Simulation summary

Crystal; Symmetry; Method; Remark; Result; observed
BiGa2S4; P4/nnc; DFT-HSE06; -; "calculated least direct gap 3.44 eV; calculated band gap with spin-orbit coupling 2.39 eV"; -
LaZnPO; P4/nmm; DFT-HSE06; -; "calculated least direct gap 1.48 eV; calculated band gap with spin-orbit coupling 1.44 eV; density 5.73 g/cm³; energy above competing phases -102 meV/atom"; band gap 1.5 eV (approximate)
ordered In0.25Ga0.75N; Cm; DFT-HSE06; -; calculated least direct gap 2.18 eV; In0.25Ga0.75N (alloy, P63mc): band gap 2.55 eV (film, 105 nm, 295 K, optical transmission)
CaZnO2; P4/mmm; DFT-HSE06; -; calculated least direct gap 2.74 eV; -
Na3VSe4; I-43m; DFT-r2SCAN; -; calculated least direct gap 0.87 eV; -
TlIn3Se4; I422; DFT-r2SCAN; -; calculated least direct gap 0.59 eV; -
CdAl4Sb4S; I-4; DFT-HSE06; -; "calculated least direct gap 1.67 eV; density 4.38 g/cm³; energy above competing phases 77 meV/atom"; -
C6Te2F12; P21/c; DFT-HSE06; -; calculated least direct gap 3.02 eV; -
spinel Lu2MgSe4; -; DFT-HSE06; -; "calculated least direct gap 2.29 eV; calculated band gap with spin-orbit coupling 2.12 eV"; -
ScInTe3; Cmc21; DFT-HSE06; -; calculated least direct gap 1.22 eV; -
NaBiTe2; R-3m; DFT-HSE06; -; calculated least direct gap 1.85 eV; -
ordered Mg0.2Zn0.8O; I4/m; r2SCAN+rVV10; -; calculated least direct gap 3.30 eV; Mg0.2Zn0.8O (alloy, Fm-3m): smallest direct gap 4.73 eV (film, abstract says band gap)
InNbO4; P2/c; DFT-HSE06; -; calculated least direct gap 4.96 eV; -
ordered SrCd0.5Zn0.5S2; I-42m; DFT-HSE06; -; "calculated least direct gap 2.94 eV; calculated band gap with spin-orbit coupling 2.63 eV"; -
Sr4SnO6; R-3c; DFT-HSE06; -; "calculated least direct gap 4.72 eV; calculated band gap with spin-orbit coupling 4.69 eV"; -
Sr8PtSi2O14; C2; DFT-HSE06; -; calculated least direct gap 4.09 eV; -
CaLa11In8Ga12O48; F222; r2SCANh; -; "calculated least direct gap 0.32 eV; density 6.31 g/cm³; energy above competing phases 18 meV/atom"; -
SD-Li2PO2N; -; DFT-HSE06; -; calculated least direct gap 7.69 eV; -
HgInPSe; R3m; DFT-HSE06; -; calculated least direct gap 0.64 eV; -
Li3HoP2; P-3m1; DFT-HSE06; 4f levels left out; "calculated least direct gap 1.82 eV; calculated band gap with spin-orbit coupling 0.75 eV"; -
IrSbSe4; C2/m; DFT-HSE06; -; "calculated least direct gap 1.12 eV; calculated band gap with spin-orbit coupling 0.95 eV"; -
Ba5As2O2; Ima2; DFT-HSE06; -; calculated least direct gap 1.82 eV; -
CaGa(HPO4)(PO4)·2H2O; P21; DFT-HSE06; -; calculated least direct gap 6.50 eV; -
ν-DyBO3; -; DFT-HSE06; 4f levels left out; "calculated least direct gap 7.26 eV; calculated band gap with spin-orbit coupling 7.24 eV"; -